Calculated properties

Experiment gives YbTe (Fm-3m) a volume of 32.31 Å³/atom (diffraction).
Q: What does r²SCAN+rVV10 give for YbTe (space group Fm-3m, #225)?
A: The atomic volume is 30.2 Å³/atom.

Task: estimate the r2SCAN meta-GGA result for V11CrB8 (space group P2/m).
Answer: atomic volume 9.7 Å³/atom

Q: What does r²SCAN+rVV10 give for elpasolite Cs2KGdCl6?
A: The atomic volume is 34.5 Å³/atom.

Q: What does r2SCAN meta-GGA give for Ra2SnO4 (space group I4/mmm, #139)?
A: The atomic volume is 17.4 Å³/atom.

Task: estimate the r2SCAN meta-GGA result for Sc3TiIr4 (space group P4/mmm, #123).
Answer: atomic volume 16.2 Å³/atom

Task: estimate the r2SCAN meta-GGA result for Ca2PdPt4Si3 (space group P-4m2, #115).
Answer: atomic volume 17.7 Å³/atom

Q: What does r²SCAN+rVV10 give for Rb2Ce2HfS6 (space group C2/m, #12)?
A: The atomic volume is 29.8 Å³/atom.

Task: estimate the r2SCAN meta-GGA result for Pd2Pt8Ge (space group C2/m, #12).
Answer: atomic volume 15.2 Å³/atom

Task: estimate the r2SCAN meta-GGA result for Sc3Co4Ga2 (space group C2/m, #12).
Answer: atomic volume 16.0 Å³/atom

Task: estimate the r2SCAN meta-GGA result for Ba2Rh3AgSn4 (space group P-4m2, #115).
Answer: atomic volume 24.1 Å³/atom

Task: estimate the r²SCAN+rVV10 result for Rb2NpPu2Se6 (space group C2/m, #12).
Answer: atomic volume 33.9 Å³/atom

Q: What does r²SCAN+rVV10 give for Cs2Ag2HfS4 (space group C222, #21)?
A: The atomic volume is 28.5 Å³/atom.

Q: What does r²SCAN+U give for CrCmO3 (space group Pnma, #62)?
A: The atomic volume is 11.5 Å³/atom.

Q: What does r2SCAN meta-GGA give for BaPt3Ag2 (space group P6/mmm, #191)?
A: The atomic volume is 20.2 Å³/atom.

Task: estimate the r2SCAN meta-GGA result for La8Co2Ag3 (space group C2/m).
Answer: atomic volume 29.7 Å³/atom

Q: What does r²SCAN+rVV10 give for SrCa8Sb6 (space group R-3)?
A: The atomic volume is 34.3 Å³/atom.

Task: estimate the r2SCAN meta-GGA result for Sc4Ag3Al (space group P4/mmm, #123).
Answer: atomic volume 19.8 Å³/atom

Task: estimate the r²SCAN+rVV10 result for SmHoCl3 (space group C2/m, #12).
Answer: atomic volume 26.0 Å³/atom

Q: What does r2SCAN meta-GGA give for Nb4FeGa (space group P4/mcc, #124)?
A: The atomic volume is 16.6 Å³/atom.

Q: What does r2SCAN meta-GGA give for Hf2VS4 (space group C2/m, #12)?
A: The atomic volume is 18.6 Å³/atom.

Task: estimate the r2SCAN meta-GGA result for LiHfSbS4 (space group Imma).
Answer: atomic volume 22.9 Å³/atom

Q: What does r²SCAN+rVV10 give for SbP2O6F2 (space group P-3)?
A: The atomic volume is 13.7 Å³/atom.

In experiments on Ni(NO3)2 (Pa-3), the volume is 10.85 Å³/atom (diffraction).
Q: What does r²SCAN+U give for Ni(NO3)2 (space group R-3, #148)?
A: The atomic volume is 10.9 Å³/atom.

Q: What does r²SCAN+U give for Ra2La2Cu2Ti2O11 (space group P4/mmm, #123)?
A: The atomic volume is 13.3 Å³/atom.